Simulation summary

Task: estimate the r2SCAN result for the (0001) surface of AgTi3S6 (P-31m).
Answer: work function φ 4.16 eV

Task: estimate the HSE06 result for Cu2ZnSiS4 (Pmn21).
Answer: cell volume per atom 18.3 Å3/atom
When it is measured, the volume is 18.26 Å³/atom (296 K, diffraction).

Task: estimate the r2SCAN result for YAl3S6 (P-31c).
Answer: cell volume per atom 33.1 Å3/atom

Q: What does r2SCAN give for a (201)-oriented surface of Ti2TcSi2 (P4/mbm)?
A: The specific surface energy is 2.05 J/m2.

Task: estimate the r2SCANh result for Cu23HgAs7PoS32 (Cm).
Answer: magnetic moment 0.00 μ_B/atom

Q: What does r2SCAN give for scheelite-type HoVO4?
A: The bulk modulus K is 164 GPa.
In the lab, it shows a bulk modulus of 160 GPa (powder, high-pressure XRD in argon).

Q: What does PBE0 give for Ba23Sr6CuO30 (P1)?
A: The cell volume per atom is 20.3 Å3/atom.

Q: What does r2SCANh give for Ge23N32Te (R-3m) (without spin polarization)?
A: The formation enthalpy is 0.04 eV per atom.

Q: What does r2SCAN give for KNbTeO6 (P312)?
A: The cell volume per atom is 15.9 Å3/atom.

Q: What does r2SCAN give for Ba3FeW2O12 (C2/c)?
A: The magnetic moment is 0.00 μ_B/atom.

Q: What does r2SCAN give for a neutral O vacancy defect in K3BiPa2O9 (Cmmm)?
A: The change in total supercell magnetisation on introducing a vacancy is 0.00 μB.

Q: What does r2SCAN+rVV10 give for Rb3Al11O18 (P-3m1)?
A: The weighted surface energy of the Wulff shape is 0.63 J/m2, the Wulff area fraction of the main facet family is 70 %, the flatness of the Wulff construction is 4.8, the elongation of the Wulff polyhedron is 1, the degree of sphericity of the equilibrium crystal habit is 0.61 and the 5 nm particle formation energy is -3.024 eV per atom.

Q: What does r2SCAN give for a (301)-oriented surface of Pt8Zn (I4/mmm)?
A: The specific surface energy is 1.66 J/m2.

Task: estimate the r2SCAN result for Pd2Cu (P-3m1).
Answer: ρ 11.00 g/cm^3, decomposition energy ΔEd (compound minus competing phases) 24 meV per atom, cohesive energy (E_coh) 4.09 eV per atom and DOS at the Fermi level 1.09 per eV per atom

Q: What does r2SCAN+rVV10 give for Ba11Ca6MgB12N24 (Cm)?
A: The magnetic moment is 0.00 μ_B/atom.

Q: What does r2SCAN give for the (311) surface of YRh2 (Fd-3m)?
A: The specific surface energy is 1.91 J/m2.

Q: What does r2SCAN give for Ba2AlB4O9Cl (P42nm)?
A: The shear modulus μ is 34 GPa and the modulus of elasticity in tension is 87 GPa.

Task: estimate the r2SCAN+rVV10 result for a (01-15)-oriented surface of La4Si2TeS (R-3m).
Answer: work function φ 3.69 eV

Q: What does r2SCAN give for CaO2 (C2/c)?
A: The cell volume per atom is 12.3 Å3/atom.

Task: estimate the HSE06 result for BaAl2Te4 (Fddd).
Answer: calculated Eg^dir 2.43 eV and calculated band gap with SOC 2.20 eV

Task: estimate the optB86b-vdW result for TaTeS (R-3m) (without spin polarization).
Answer: calculated energy band gap 0.00 eV

Q: What does r2SCAN give for K7La5H2O10 (C2/m)?
A: The formation enthalpy is -2.40 eV per atom.

Task: estimate the r2SCAN result for a (10-10)-oriented surface of Pd5B2 (P-3m1).
Answer: work function φ 4.84 eV

Q: What does r2SCAN+U give for Ba2NiPtO6 (R-3m) (remark: the magnetic order is undecided)?
A: The magnetic moment is 0.00 μ_B/atom.

Q: What does r2SCAN give for Ni3In2Sn (P-6m2)?
A: The ρ is 8.54 g/cm^3, the decomposition energy ΔEd (compound minus competing phases) is -6 meV per atom, the cohesive energy (E_coh) is 3.91 eV per atom and the DOS at the Fermi level is 0.56 per eV per atom.

Task: estimate the r2SCAN+rVV10 result for Ga2S3 (Cmc21).
Answer: STH binding energy 0.10 eV and position of the hole polaron level relative to the valence band edge 0.47 eV

Task: estimate the RPBE result for a (001)-oriented surface of Ir2Ga2Al (I4/mmm).
Answer: E_ads of CO (RPBE) -0.81 eV

Q: What does a hydrogen-like model (on r2SCAN's band mass) give for Te on P's site in SrMg5P4 (P-3m1) (remark: a hydrogen-like estimate)?
A: The HSE06 ionization energy of the deepest defect level, measured from the nearer band edge is 0.02 eV and the tellurium donor binding energy below the conduction band edge with the HSE06 hybrid functional is 0.02 eV.

Q: What does HSEsol give for Na19Ag4CuGe8Se28 (P1)?
A: The cell volume per atom is 25.1 Å3/atom.

Task: estimate the HSE06 result for ScGaS3 (Pnma).
Answer: calculated Eg^dir 3.09 eV

Task: estimate the HSE06 result for K3Yb(OH)6 (C2/c).
Answer: calculated energy band gap 5.33 eV

Q: What does r2SCAN give for Cu2Ga2TeS3 (C2)?
A: The magnetic moment is 0.00 μ_B/atom.